Computed values

[hybrid DFT (HSE06)] monoclinic FO2RbSe (Cc, monoclinic): computed Eg = 4.05 eV
[rev-vdW-DF2] orthorhombic KMgRhF6 (potassium magnesium rhodium fluoride) (Pnma, orthorhombic): computed Eg = 1.25 eV
[hybrid DFT (HSE06)] rhombohedral YAgSe2 (yttrium silver selenide) (R-3m, rhombohedral): computed Eg = 2.51 eV
[hybrid DFT (HSE06)] tetragonal NdOSbZn (P4/nmm, tetragonal) (remark: 4f levels left out): computed Eg = 0.76 eV
[r2SCAN+rVV10] orthorhombic ordered Na0.5Li1.5S (Pmc21, orthorhombic): computed Eg = 4.32 eV
[hybrid DFT (HSE06)] hexagonal CaSnN2 (calcium tin nitride) (P63/mmc, hexagonal): computed Eg = 2.74 eV; vs lab value: CaSnN2 (R-3m): band gap 2.3 eV (UV-vis diffuse reflectance)
[hybrid DFT (HSE06)] rhombohedral Na4BaSb2 (sodium barium antimonide) (R-3m, rhombohedral): computed Eg = 1.42 eV
[hybrid DFT (HSE06)] orthorhombic BrOSc (Cmcm, orthorhombic): computed Eg = 4.74 eV
[DFT (r2SCAN)] orthorhombic LaBiSb (lanthanum bismuth antimonide) (Cmcm, orthorhombic): computed Eg = 0.00 eV
[HSE06+D3] rhombohedral Bi2In2Se5Te (R3m, rhombohedral): computed Eg = 0.86 eV
[hybrid DFT (HSE06)] tetragonal AlF2H2K (P4/mmm, tetragonal): computed Eg = 5.56 eV
[rev-vdW-DF2] orthorhombic ordered Sn0.5Ge0.5F2 (Aem2, orthorhombic): computed Eg = 4.09 eV
[DD-r2SCANH with spin-orbit coupling] rhombohedral InO6SbZn2 (R3, rhombohedral): computed Eg = 4.07 eV
[DFT (r2SCAN)] rhombohedral NaO6SbW (R3, rhombohedral): computed Eg = 2.96 eV
[DD-r2SCANH with spin-orbit coupling] trigonal BiFRb2S2 (P-3m1, trigonal): computed Eg = 2.14 eV
[hybrid DFT (HSE06)] tetragonal MgAu2F12 (magnesium gold fluoride) (P-4m2, tetragonal): computed Eg = 3.53 eV